[DFT (LDA)] CsHBr₂ in I4/mcm: electron effective mass m* = 0.35 m0
[DFT (LDA)] MoMnIrGe in F-43m: enthalpy of formation = -0.13 eV/atom
[DD-RSH-CAM] NaBiAg2Cl6 in R3, at 6 GPa: calculated min. direct gap = 5.439 eV
[DFT (r2SCAN)] Y2Ni2Zn in Immm: calculated band gap = 0.00 eV
[GAM] In₄GaSb₂As₃ in Cm: enthalpy of formation = -0.11 eV/atom
[r2SCAN+SOC] Pd₂NiIn in P4/mmm, on the lattice of Pd2AuIn: DOS within ~0.2 eV of EF = 0.770 states/eV per atom, largest local spin magnetic moment μ_spin = 0.714 μ_B, largest absolute orbital contribution to an atom's magnetic moment = 0.069 μ_B
[DFT (LDA)] Cd₃Hg₅O₈ in P1, at 2 GPa: calculated band gap = 0.57 eV
[HSE06+BSE] C₂Cl₆Zn in P2₁/c, at 2 GPa: binding energy E_bind of the lowest momentum-direct exciton = 1.459 eV, lowest optically allowed excitonic transition energy = 3.362 eV, n_BSE(589 nm) = 1.903
[evGW0@r2SCAN] CaK₂I₄ in C2/m: calculated min. direct gap = 6.271 eV
[DFT (r2SCAN)] WAlO₄ in P4̄2₁m: atomic volume = 10.1 Å³ per atom [experiment: WAlO4 (C2/m): volume 9.78 Å³/atom (diffraction)]
[DFT (r2SCAN)] Ru₂PdNi₃GeSi₂ in Ama2: unit-cell edge length a = 7.440 Å, b-axis lattice constant = 10.11 Å, c-axis lattice parameter = 5.921 Å, mass per unit volume = 9.153 g/cc, ⟨dNN⟩ = 2.334 Å, minimum first-shell distance around Pd = 2.529 Å
[DFT (r2SCAN)] CdZnGeSe₄ in I4̄, -4.5% biaxial strain in the (001) plane, other dimensions held: calculated band gap = 1.42 eV